First-principles data

Compound	Symmetry	lab value	Method	Result
Rb3Ge2Br7	#14	-	r2SCAN+rVV10	mean Bader charge (Rb) 0.85 e; mean Bader charge (Ge) 0.98 e; mean Bader charge (Br) -0.64 e
YTi2Si4	#71	-	r2SCAN	nearest neighbours (Si–Si) 2.36 Å; nearest neighbours (Ti–Si) 2.52 Å; nearest neighbours (Y–Si) 2.92 Å
Fe11O12	#2	-	r2SCAN+U	mean Bader basin volume (Fe) 8.8 Å³; mean Bader basin volume (O) 11.7 Å³
Ta2NbZn	#11	-	r2SCAN	elastic constant (C11) 240 GPa; elastic constant (C12) 138 GPa; elastic constant (C13) 127 GPa; elastic constant (C22) 260 GPa; elastic constant (C23) 120 GPa; elastic constant (C33) 259 GPa
Y3Co4Ge4	Immm	-	r2SCAN	electrons per atom (filled shells, Ge 4p) 3.1; band centre from the Fermi level (filled shells, Ge 4p) -3.21 eV
SrBeGeO4	I-4	-	r2SCAN	electron density of states mass 0.46 m_e; effective density of conduction states at 300 K 7.7e+18 per cm³; distance to the next conduction band 3.05 eV; hole mass 4.6 m_e; hole density of states mass 11 m_e; effective density of valence states at 300 K 9.6e+20 per cm³
BaMg2Zn6	#71	-	r2SCAN	absorption of a small sphere in water (400 to 700 nm) 14 μm²/μm³; absorption of a small sphere in water (700 to 1350 nm) 4.4 μm²/μm³
Sc10PdAg3	#194	-	r2SCAN	electrons per atom (filled shells, Sc 3d) 1.8; band centre from the Fermi level (filled shells, Sc 3d) -1.12 eV; electrons per atom (filled shells, Pd 4d) 9.2; band centre from the Fermi level (filled shells, Pd 4d) -4.38 eV; electrons per atom (filled shells, Ag 4d) 9.7; band centre from the Fermi level (filled shells, Ag 4d) -5.32 eV
La8As3SeS4	#166	-	r2SCAN+rVV10	mean Bader basin volume (La) 22.9 Å³; mean Bader basin volume (As) 34.0 Å³; mean Bader basin volume (Se) 32.6 Å³; mean Bader basin volume (S) 29.2 Å³
Tl4Ce3PuSe8	#166	-	r2SCAN+rVV10	nearest neighbours (Pu–Se) 2.94 Å; nearest neighbours (Ce–Se) 2.98 Å; nearest neighbours (Tl–Se) 3.31 Å
CsSrAsS4	#11	-	r2SCAN+rVV10	band centre from the valence band top (filled shells, S 3p) -1.56 eV
Pa6NCl15	#229	-	r2SCAN+rVV10 shifted to the HSE06 gap	refractive index at long wavelengths 2.68; electronic permittivity 7.16; refractive index at 589 nm 2.00; onset of direct absorption at 1 per μm 1.17 eV; calculated onset above band gap 0.19 eV; onset of direct absorption at 10 per μm 1.55 eV
Mn3GeN	#140	-	r2SCAN	reflectance (450 nm) 47 %; reflectance (550 nm) 50 %; reflectance (633 nm) 52 %; reflectance (650 nm) 53 %
titanium trifluoride	#15	TiF3 (R-3c): volume = 14.53 Å³/atom (diffraction)	r2SCAN+U	volume 13.8 Å³ per atom
Th3Ni2B2C3	#139	-	r2SCAN	absorption of a small sphere in water (400 to 700 nm) 16 μm²/μm³; absorption of a small sphere in water (700 to 1350 nm) 9.2 μm²/μm³
NaCu2AuCl8	#10	-	r2SCAN+rVV10 shifted to the HSE06 gap	refractive index at 589 nm (at 26° from c) 1.95; refractive index at 589 nm (at 27° from a) 2.22; refractive index at 589 nm (along b) 2.52